Calculated properties

formula & symmetry & method & atomic volume [Å³ per atom] & experimental value \\
\hline
β-GaSe & P63/mmc & r2SCAN+D3(BJ)-ATM & 24.8 & volume 24.24 Å³/atom (diffraction) \\